Simulation summary

Q: What does BEEF-vdW give for MnP-type palladium monogermanide (space group Pnma, No. 62) (-1.2% (001) biaxial strain)?
A: The average volume per atom is 17 Å^3/atom.
Measurements on unstrained PdGe (Pnma) find a volume of 15.75 Å³/atom (diffraction).

Q: What does TM give for tetragonal ScV<sub>2</sub>In<sub>4</sub> (space group I4/mmm, No. 139) (8 GPa)?
A: The average volume per atom is 18 Å^3/atom.

Task: estimate the HSE06 result for D03 triiron aluminide (uniaxial [111] strain of -3.6%) (remark: doubtful: the cells may be in different spin or electronic states, so their differences needn't come from the stated change).
Answer: average volume per atom 13 Å^3/atom

Task: estimate the LAK result for trigonal PtCu<sub>2</sub> (space group P-3m1, No. 164).
Answer: average volume per atom 14 Å^3/atom

Task: estimate the r2SCAN result for rhombohedral Ba<sub>3</sub>NiO<sub>4</sub> (space group R-3c, No. 167).
Answer: average volume per atom 18 Å^3/atom

Q: What does MACE-MPA-0 (machine-learned potential) give for monoclinic YIn<sub>4</sub> (space group P2<sub>1</sub>/m, No. 11)?
A: The average volume per atom is 26 Å^3/atom.

Q: What does r2SCAN give for Hg2Cd2STe3 (space group Pmmm)?
A: The average volume per atom is 26 Å^3/atom.

Task: estimate the HSE06 result for Ca2Si3O8 (space group C2/m).
Answer: average volume per atom 10 Å^3/atom

Task: estimate the r2SCAN+D3(BJ) result for triclinic C<sub>12</sub>H<sub>12</sub>N<sub>2</sub>Te<sub>2</sub> (space group P-1, No. 2) (1 GPa) (remark: doubtful: the cell isn't fully relaxed).
Answer: average volume per atom 10 Å^3/atom
In the lab, C12H12N2Te2 (P-1) at ambient pressure shows a volume of 11.63 Å³/atom (93 K, diffraction).

Task: estimate the PBEsol result for V3W4 (space group R-3).
Answer: average volume per atom 14 Å^3/atom

Q: What does PET-MAD-S 1.6 (machine-learned potential) give for tetragonal Ti<sub>2</sub>TaW<sub>5</sub> (space group P4<sub>2</sub>/mmc, No. 131)?
A: The average volume per atom is 16 Å^3/atom.

Task: estimate the r2SCAN result for mu-Ta<sub>7</sub>Co<sub>6</sub> (6 GPa).
Answer: average volume per atom 14 Å^3/atom